DFT results

Calculations on a 2D sheet of PtSnS₄ with PBE0@PBE yield a calculated energy band gap of 2.8 eV.

Calculations on ordered Ta₀.₅Nb₀.₅As₀.₅P₀.₅ (Imm2) (at p = 10 GPa) with DFT (PBE) yield a calculated energy band gap of 0.0 eV.

With GW (G0W0@PBE), we obtain for wurtzite AlP (under uniaxial strain of +3% in the [112̄0] direction) a calculated energy band gap of 2.3 eV. In the lab, unstrained AlP (F-43m) shows a band gap of 2.45 eV (300 K, indirect absorption edge).

With WC, we obtain for a 2D sheet of PtS₂ (in the unit cell of PtSe₂) a calculated energy band gap of 1.4 eV.

With DFT (PBE), we obtain for orthorhombic tridymite (SiO₂) (C222₁) (uniaxial strain ∥ [001]: +2%, transverse dimensions constant) a calculated energy band gap of 5.5 eV. In experiments on unstrained SiO2 (phase not stated), the band gap is 9.0 eV (indirect).

Calculations on Ta₂O₅ (Pmmn) (in the unit cell of V₂O₅) with r2SCANh yield a calculated energy band gap of 3.9 eV. As measured, unstrained Ta2O5 (phase not stated) has a band gap of 4.0 eV.

With HSE06@PBE, we obtain for CdI2-type SnSe₂ (under uniaxial strain of +3% in the [11̄00] direction) a calculated energy band gap of 0.7 eV. When unstrained SnSe2 (CdI2 type (C6), P-3m1) is measured, the band gap is 1.0 eV (indirect).

Calculations on TiSiO4 (Ima2) (at 3 GPa) with hybrid DFT (HSE06) yield a calculated energy band gap of 5.7 eV.

Calculations on cubic double perovskite ReCrSr₂O₆ ((110) biaxial strain, ε = +2.4%) with LDA (VWN) (remark: doubtful) yield a calculated energy band gap of 0.0 eV. As measured, ReCrSr2O6 (Fm-3m) has a band gap of 0.21 eV (film, optical absorption and electrical transport).

With GLLB-SC, we obtain for SnSi₂Ge₃ (C222) ((001) biaxial strain, ε = -1%) a calculated energy band gap of 0.5 eV.

With DFT (PBEsol), we obtain for AlAuMn₆C₂ (P4/mmm) a calculated energy band gap of 0.0 eV.

With GW (G0W0@PBEsol), we obtain for Zn₂MgS₂Se (P3m1) ((0001) biaxial strain, ε = -1.5%) a calculated energy band gap of 2.6 eV.

With PBE+D3(BJ), we obtain for PdTa₂S₆ (C2/m) (+3.38% shear, axes [010] and [001]) a calculated energy band gap of 0.0 eV. In experiments on PdTa2S6 (C2/m), the band gap is 0.82 eV (nanostructure, 3 layers).

Calculations on ordered InTe₀.₂₅Se₀.₂₅S₀.₅ (P3m1) ((0001) biaxial strain, ε = -3%) with HSE03 yield a calculated energy band gap of 0.6 eV.

With DFT (LDA), we obtain for Nb₂Hf₂ZrN₅ (Imm2) a calculated energy band gap of 0.0 eV.

With HSE06@PBE, we obtain for ordered Mg₀.₅Cd₀.₅Te₀.₇₅Se₀.₂₅ (C2) ((001) biaxial strain, ε = -0.5%) a calculated energy band gap of 2.2 eV.

Calculations on rutile TiO₂ with revPBE yield a calculated energy band gap of 1.9 eV. In experiments on it, the band gap is 3.05 eV (rutile, 298 K).

With GW (G0W0@PBE), we obtain for half-Heusler SnNiZr ((001) biaxial strain, ε = +2%) a calculated energy band gap of 0.9 eV. When unstrained SnNiZr (F-43m) is measured, the band gap is 0.46 eV (activation of high-temperature resistivity).

Calculations on InGaAlP3 (Imm2) (on the lattice of InGaAlAs3) with HSE06@PBE yield a calculated energy band gap of 1.6 eV.

With TPSS, we obtain for Mo3ReS4Se4 (Pm) (+2.4% biaxial strain in the (001) plane) a calculated energy band gap of 0.0 eV.

Calculations on WReS₄ (Pm) with DFT (LDA) yield a calculated energy band gap of 0.0 eV.

With DFT (PBE), we obtain for CdPdMn₂Sb₂ (Pm) a calculated energy band gap of 0.0 eV.

With DFT (r2SCAN), we obtain for TiSiC2 (P3m1) (P3m1 order with 38% unlike pairs) a calculated energy band gap of 0.8 eV.

With PBE+D3, we obtain for AlB₃N₄ (Imm2) (at p = 8 GPa) a calculated energy band gap of 3.0 eV.